DFT results

We ran PET-OMAD-S (machine-learned potential) on TiC [P63mc] and found that its mean atomic volume is 11.7 Å^3/atom. As measured, TiC (Fm-3m) has a volume of 10.13 Å³/atom (diffraction).
When ScInGa2O6 [P-3m1, #164] is calculated with SevenNet-l3i5+D3(BJ) (machine-learned potential), the VRH shear modulus G is 75.47 GPa, the E_Hill is 198.4 GPa, the elastic tensor component C11 is 267.6 GPa, the elastic tensor component C12 is 143.3 GPa, the elastic tensor component C13 is 129.5 GPa and the elastic tensor component C33 is 265.6 GPa.
When ordered Mo0.5W0.5Se2 [P-6m2, #187] is calculated with rev-vdW-DF2 (remark: doubtful: it includes the strain energy of another functional's geometry), the heat of formation is -0.59 eV per atom.
When Sr2SnTiO6 [I4/m] is calculated with SevenNet-0 (machine-learned potential), the heat of formation is -2.72 eV per atom.
When willemite-II silicon nitride (+2.4% biaxial strain in the (111) plane) is calculated with PET-OMAD-S (machine-learned potential), the mean atomic volume is 10.0 Å^3/atom. Experiment gives unstrained Si3N4 (P63/m) a volume of 10.40 Å³/atom (295 K, diffraction).
When ScB7N8 [Cmm2, #35] is calculated with PBE+D3(BJ), the computed smallest valence-to-conduction band gap at the same k-point is 2.273 eV.
We ran DFT-PBEsol on lead metagermanate (PbGeO3) [Pm-3m, #221] (-2% uniaxial strain along [001]) (remark: doubtful) and found that its uniaxial stress σ (positive in tension) is -4.487 GPa.
We ran DFT (LDA) on PbSiAs2 [P3m1, #156] and found that its computed band gap is 0.00 eV.
When MgHg3S4 [Amm2] is calculated with DFT-PBE, the heat of formation is -0.46 eV per atom.
We ran PET-OMAD-S (machine-learned potential) on tetragonal CsPb2Br5 [I4/mcm, #140] and found that its heat of formation is -1.28 eV per atom.
We ran MACE-MPA-0 (machine-learned potential) on NiPd [P4/mmm, #123] (P4/mmm order with 22% unlike pairs) and found that its B0 is 176 GPa.
We ran DFT-PBEsol on TaV2WSi4 [Pmmm, #47] (at 4 GPa) and found that its lattice parameter along the a axis is 3.282 Å, its unit-cell parameter b is 4.348 Å, its lattice parameter c is 7.564 Å, its volumetric mass density is 8.908 g/cm³, its average nearest-neighbor distance ⟨dNN⟩ is 2.495 Å and its W-site bond length averaged over the 12 nearest neighbours is 2.692 Å.
When ordered Hg0.5Cd0.5S [P3m1, #156] is calculated with PBE+D3(BJ), the mean atomic volume is 25.6 Å^3/atom.
We ran PET-MAD-S 1.6 (machine-learned potential) on In2GaTe2Se [Immm, #71] (+1.5% uniaxial strain along [010]) and found that its strain energy Es is 1.251 meV/atom and its uniaxial stress σ (positive in tension) is 0.993 GPa.
When Cd2AsBr [R3m, #160] is calculated with DFT-PBEsol, the mean atomic volume is 30.2 Å^3/atom.
When Pb2SbNbO6 [Amm2, #38] is calculated with MACE-MPA-0 (machine-learned potential) (remark: without LO-TO splitting), the highest phonon wavenumber at q = 0 (without LO–TO splitting) is 774 1/cm.
We ran SevenNet-0 (machine-learned potential) on Mn2PtPd [Pmmm] (remark: not the ground state) and found that its heat of formation is -0.28 eV per atom.
We ran PET-OMAD-S+D3(BJ) (machine-learned potential) on Ga2Al2P3As [Amm2, #38] and found that its heat of formation is -0.40 eV per atom.
We ran DFT-PBE on ordered Ga0.5Al0.5P [P3m1, #156] (P3m1 order with 50% unlike pairs) and found that its total energy with respect to the P3m1 configuration with 38% unlike-atom pairs is 0.588 meV/atom.
We ran PBE+D3(BJ) on InVS2Se2 [Cm, #8] (+0.75% uniaxial strain along [001]) and found that its longest center-to-vertex distance in the S coordination polyhedron is 2.700 Å and its mean transverse normal strain is -0.147 %.
When K2AgAlCl6 [Fm-3m, #225] (-0.8% biaxial strain in the (001) plane) is calculated with DFT-PBEsol (remark: doubtful), the mh* (harmonic average over directions) is 0.971 m_0.
We ran PET-OMat-S (machine-learned potential) on Al8C3Si3 [C2/m, #12] and found that its lowest Γ-point phonon frequency excluding acoustic modes (imaginary reported as negative) is -86.78 1/cm.
When MgTeO [R3, #146] is calculated with PBE+D3(BJ), the heat of formation is -1.33 eV per atom.
When Hg2ZnTe3 [C2, #5] is calculated with DFT-r2SCAN (remark: without LO-TO splitting), the highest phonon wavenumber at q = 0 (without LO–TO splitting) is 188 1/cm.